Compound; Space group; Case; Theory; Remark; Result; observed
Ta9As; P4/nmm; (001) surface; r²SCAN+rVV10; -; E_surf 0.46 J/m2; -
Mg5Cd2Ga; I4/mcm; -; r2SCAN meta-GGA; -; "ρ_calc 4.10 g cm⁻³; signed distance to the hull of all other phases (positive above) 43 meV per atom; cohesion energy 1.77 eV atom⁻¹; DOS at EF 0.35 per eV per atom"; -
Ga3AlN4; I-42m, no. 121; (102) surface; r2SCAN meta-GGA; -; E_surf 2.15 J/m2; -
CsGa3Se5; P21/c; -; r²SCAN+rVV10; -; bulk modulus K 21 GPa; -
RbSnSb; P6_3mc, no. 186; temperature: 600, bands: hse06, carriers: electrons, doping: 19; r²SCAN's bands fitted to HSE06's (with spin-orbit coupling); -; HSE06 band gap of the underlying bands, including spin–orbit coupling 0.50 eV; -
AuInSiTe4; I-4, no. 82; -; r2SCAN meta-GGA; -; total magnetic moment per atom 0.00 μB/atom; -
PtAu3H; P3m1; -; r2SCAN meta-GGA; -; "transport spin polarisation Pt (negative for minority spin) 0.00 %; ωp,min over all directions 6.99 eV; ωp (maximum over directions) 8.23 eV; product of bulk resistivity and electron mean free path 9.4 10⁻¹⁶ Ω m²; minimum ρλ over the transport axes 8.4 10⁻¹⁶ Ω m²; ρ × λ (worst-case axis) 12.5 10⁻¹⁶ Ω m²"; -
YZrRu; Pnma, no. 62; -; DFT (PBEsol); -; "ρ_calc 7.28 g cm⁻³; signed distance to the hull of all other phases (positive above) 66 meV per atom; DOS at EF 0.89 per eV per atom"; -
DyWN3; Pna2_1, no. 33; -; HSE06 hybrid DFT; 4f levels left out; calculated direct band gap 2.22 eV; -
MgZnC; F-43m, no. 216; -; r2SCAN meta-GGA; -; E_f 0.29 eV atom⁻¹; -
Ba2BiTaO6; C2/m, no. 12; -; r²SCANh; -; mean atomic volume 15.7 A^3/atom; -
Rb6ZnTl6Ge6; R-3, no. 148; -; DFT (PBEsol); -; "calculated direct band gap 0.39 eV; bandgap calculated with spin–orbit coupling (SOC) 0.42 eV"; -
NF3; P213; -; HSE06 hybrid DFT; -; calculated direct band gap 9.15 eV; -
KBC5; Pmm2; start: r²SCAN, carriers: electrons; G0W0 from r²SCAN, with spin-orbit coupling where it matters, averaged at 300 K, over all directions; -; average electron effective mass me* from G0W0 0.11 m₀; -
Cd2SeS; R3m, no. 160; -; r2SCAN meta-GGA; -; "G 16 GPa; Young's modulus E 44 GPa"; -
Cs2Hf6O13; C2/m, no. 12; -; HSE06 hybrid DFT; -; calculated direct band gap 6.38 eV; -
PtAu2Al6; Immm, no. 71; -; r²SCAN, from the optical spectrum; -; plasma frequency ωp of the free electrons 7.61 eV; -
Cr4TiMoN6; Pmmn, no. 59; -; r2SCAN meta-GGA; -; calculated bandgap energy 0.00 eV; -
Cs2NaLiHfO4; P-1; -; HSE06 hybrid DFT; -; total magnetic moment per atom 0.00 μB/atom; -
BaMgZnS3; Pmn2_1, no. 31; -; a learned potential, harmonic, on a structure that the potential relaxed and DFT didn't; -; "lowest Γ-point optical phonon frequency from a machine-learned potential (negative if imaginary) 49 1/cm; highest zone-centre mode wavenumber from an ML force field neglecting LO/TO splitting 390 1/cm; lowest phonon frequency at cell-doubling wavevectors from a machine-learning potential (negative if imaginary) 26 1/cm; largest imaginary phonon frequency from a machine-learning potential (given as negative, 0 if none) 0 1/cm; upper limit of the phonon spectrum predicted by an ML potential 433 1/cm; MLIP-predicted mean phonon wavenumber 194 1/cm"; -
GeTeS; I41/acd; temperature: 300, mass of: S, mass: 127.6; Boltzmann equation in PET-MAD, on a structure that the potential relaxed and DFT didn't, with S's mass set to 127.6; -; "κC/(κP + κC) at T = 300 K (MLIP-based phonon BTE, mass substitution on one element) 29.97 %; proportion of heat-carrying phonon scattering due to 4-phonon interactions at 300 K (Peierls-Boltzmann equation, machine-learning force field, one element assigned a different mass) 16.2 %; phonon MFP at 50% κL accumulation at 300 K from the MLIP-based BTE with the atomic mass of one element modified 7.0 nm; phonon BTE thermal conductivity in the a direction at 300 K from an ML potential with a modified mass for one atomic species 0.30 W/(m·K); b-axis lattice thermal conductivity κ_lat at 300 K with mass substitution on one element (machine-learned interatomic potential, phonon BTE) 0.30 W/(m·K); MLIP-based κph parallel to c at 300 K from the Peierls–Boltzmann equation, with one element assigned a different atomic mass 0.39 W/(m·K)"; -
Mg2SnS4; P2/m, no. 10; -; HSE06 hybrid DFT; -; calculated direct band gap 1.68 eV; Mg2SnS4 (orthorhombic, Pnma): band gap = 2.05 eV (approximate)
Mg2Ga2(CN2)5; P-1, no. 2; -; r²SCANh; -; calculated bandgap energy 3.93 eV; -
CsLaIn4I8; P1, no. 1; -; a fit to the RPA's screening (on r²SCAN's bands); -; screening wavenumber 1.13 Å⁻¹; -
NbV2Si; P4_2/mmc, no. 131; spin-orbit: if heavy; r2SCAN meta-GGA; -; "logarithmic average phonon frequency ω_log in r2SCAN, including any spin-orbit correction 20.6 meV; clean-limit London penetration depth (r2SCAN, with any spin-orbit correction) 85 nm; ξ_clean (r²SCAN, incl. spin-orbit coupling correction, if any) 8 nm; spread of the SC gap Δ(k) over the FS (r2SCAN, incl. any SOC correction) 34 %; λ × mean-squared phonon energy from r2SCAN (SOC correction included, if any) 585 meV²"; -
CsCl-type calcium monotelluride; -; -; r2SCAN meta-GGA; -; "e-ph coupling parameter for 0.1 doped holes per atom using the r²SCAN functional 0.44; logarithmic average frequency of the Eliashberg function α²F(ω) from r2SCAN with 0.1 doped holes per atom 7.3 meV; superconducting Tc from an anisotropic r2SCAN calculation at a hole concentration of 0.1 per atom 0.5 K; r2SCAN Tc for p-type doping of 0.1 holes per atom 0.5 K"; -
BaTaNbO6; P3, no. 143; -; r²SCANh; -; total magnetic moment per atom 0.00 μB/atom; -
RhSnSbO6; Cmmm, no. 65; (100) surface; r2SCAN meta-GGA; -; E_surf 1.15 J/m2; -
GdZnPO; R-3m, no. 166; -; r2SCAN meta-GGA; -; E_f -2.02 eV atom⁻¹; -
Be9Sb2SiTe8; P-4m2, no. 115; -; r²SCAN+rVV10; -; E_f -0.35 eV atom⁻¹; -
α-lead difluoride; Pnma, no. 62; -; r²SCAN+rVV10; -; mean atomic volume 15.6 A^3/atom; volume = 16.01 Å³/atom (diffraction)
AgVS2; P6_3/mmc, no. 194; -; r²SCAN+rVV10; -; calculated bandgap energy 0.00 eV; -